Calculated properties

Q: What does HSE06@PBE give for HfZrCl8 (P2) (+0.75% shear strain between [100] and [010])?
A: The calculated band gap is 5.2 eV.

Task: estimate the DFT (r2SCAN) result for ZrNbW2N4 (No. 25) (-1.5% biaxial strain in the (001) plane).
Answer: mean atomic volume 10 Å³/atom

Task: estimate the revTPSS result for Ti4GaAl3 (No. 65).
Answer: calculated band gap 0.0 eV

Task: estimate the BLYP result for V2AlC MAX phase (P63/mmc).
Answer: electronic DOS in a window of about ±0.2 eV centered on the Fermi energy 0.633 states/eV per atom

Task: estimate the revPBE result for orthorhombic tridymite (SiO2) (No. 20) (+1.5% uniaxial strain along [010]) (remark: doubtful).
Answer: hole effective mass (harmonic mean over directions) 2.671 m₀

Task: estimate the PBE+U result for EuCoNiBi2 (No. 129).
Answer: highest spin moment of any atom 6.730 Bohr magnetons

Q: What does DFT-PBEsol give for KMgLuN2 (No. 115) (at 3 GPa)?
A: The cell parameter a is 3.970 Å, the c-axis lattice parameter is 6.018 Å, the density ρ is 4.664 g/cm3, the mean distance to the closest neighbouring atom is 2.320 Å and the average of the 4 shortest interatomic distances from the Lu site is 2.172 Å.

Task: estimate the DFT-PBEsol result for CdZn3O4 (No. 6) (+1% uniaxial strain along [010]).
Answer: cell parameter a 5.354 Å, cell length b 3.333 Å, c-axis lattice parameter 5.777 Å, density ρ 6.001 g/cm3, mean distance to the closest neighbouring atom 1.992 Å and minimum first-shell coordination distance d_min of Cd 2.154 Å

Task: estimate the DFT (LDA) result for Pb2Bi (P6/mmm) (remark: doubtful).
Answer: electronic DOS in a window of about ±0.2 eV centered on the Fermi energy 0.719 states/eV per atom and average band velocity magnitude at EF 8.919 10⁵ m/s

Task: estimate the DFT-PBEsol result for HfSnGe2O8 (No. 82).
Answer: cell parameter a 4.834 Å, c-axis lattice parameter 10.59 Å, density ρ 7.660 g/cm3, mean distance to the closest neighbouring atom 1.838 Å, minimum first-shell coordination distance d_min of Hf 2.098 Å and d_max from Hf to its first coordination shell 2.254 Å

Q: What does rev-vdW-DF2 give for Nb2SSe2Te (No. 156) (P3m1 order with 8% unlike pairs)?
A: The electronic DOS in a window of about ±0.4 eV centered on the Fermi energy is 0.807 states/eV per atom.

Task: estimate the rev-vdW-DF2 result for Ir3Al (No. 221).
Answer: mean atomic volume 14 Å³/atom

Q: What does DFT (r2SCAN) give for Bi2O2Te (No. 139)?
A: The mean atomic volume is 20 Å³/atom.

Task: estimate the optB88-vdW result for CsRbClI (No. 99) (-3.6% biaxial strain in the (001) plane, other dimensions held).
Answer: calculated minimum direct band gap 4.183 eV

Task: estimate the RPBE result for WMoN2 (P3m1) (+1% uniaxial strain along [11-20]).
Answer: electronic DOS in a window of about ±0.2 eV centered on the Fermi energy 0.678 states/eV per atom

Task: estimate the DFT (r2SCAN) result for nitratine (NaNO3) (R-3c).
Answer: calculated band gap 3.6 eV

Experiment gives CuGaSSe (I-42d) a band gap of 2.08 eV (experimental value quoted from Samanta).
Task: estimate the PBE+D3(BJ) result for CuGaSSe (No. 164).
Answer: calculated band gap 0.0 eV

Experimentally, Mg2Pb (Fm-3m) at ambient pressure has a = 6.836 Å (diffraction). Experimentally, Mg2Pb (antifluorite, Fm-3m) at ambient pressure has a density of 5.1 g/cm³.
Q: What does DFT (r2SCAN) give for Mg2Pb (No. 225) (at 4 GPa)?
A: The cell parameter a is 6.643 Å, the density ρ is 5.796 g/cm3, the mean distance to the closest neighbouring atom is 2.876 Å, the minimum first-shell coordination distance d_min of Pb is 2.876 Å, the d_max from Pb to its first coordination shell is 2.876 Å and the volumetric strain is -7.614 %.

Q: What does DFT-PBEsol give for PbHfO3 (No. 99) (remark: doubtful: it includes the strain energy of another functional's geometry)?
A: The structural energy difference relative to the Pm-3m form is -27.94 meV atom⁻¹.

Task: estimate the SevenNet-l3i5 (machine-learned potential) result for NbSiC2 (No. 186).
Answer: mean atomic volume 12 Å³/atom

As measured, unstrained CsGeCl3 (R3m) has a highest zone-centre phonon of 237 cm⁻¹ (powder, unpolarised Raman).
Task: estimate the DFT-PBEsol result for CsGeCl3 (No. 221) (on the lattice of CsGeBr3) (remark: without LO-TO splitting).
Answer: top zone-centre optical mode 106 cm⁻¹

Q: What does DFT-PBEsol give for AgTaO3 (Pm-3m) (-2% biaxial strain in the (001) plane)?
A: The average electron effective mass is 0.32 m₀.

Task: estimate the DFT-PBE result for HfGeO4 (No. 115).
Answer: formation enthalpy -2.3 eV atom⁻¹

Task: estimate the PBE+U result for Mn2CuTa2O8 (No. 2).
Answer: mean atomic volume 13 Å³/atom

Task: estimate the MACE-MPA-0 (machine-learned potential) result for PbGeO2Te (No. 107).
Answer: frequency of the lowest Γ-point optical mode (negative values denote imaginary frequencies) 38.07 cm⁻¹

Task: estimate the DFT (r2SCAN) result for Ta2Nb4AsP5 (No. 44).
Answer: mean atomic volume 16 Å³/atom

Task: estimate the hybrid DFT (HSE06) result for Na4CuPdF8 (No. 2) (-0.8% biaxial strain in the (100) plane).
Answer: calculated band gap 3.5 eV

Q: What does DFT (LDA) give for AlP (P63mc) (at 10 GPa) (remark: without LO-TO splitting)?
A: The top zone-centre optical mode is 489 cm⁻¹.

Q: What does DFT (r2SCAN) give for NaLaZr2O6 (No. 51) (Pmma order with 67% unlike pairs)?
A: The mean atomic volume is 14 Å³/atom.

Task: estimate the DFT-PBEsol result for TiVMoN3 (No. 156) (at 2 GPa).
Answer: electronic DOS in a window of about ±0.2 eV centered on the Fermi energy 0.499 states/eV per atom

Q: What does PBE+D3 give for Cd2ZnSTe2 (Imm2) (+2% biaxial strain in the (001) plane, other dimensions held)?
A: The energy relative to the unstrained structure is 7.422 meV atom⁻¹ and the mean in-plane normal stress in the tension-positive convention is 1.938 GPa.

Task: estimate the GLLB-SC result for ZnAl2O4 spinel (-1.5% biaxial strain in the (001) plane).
Answer: calculated minimum direct band gap 6.574 eV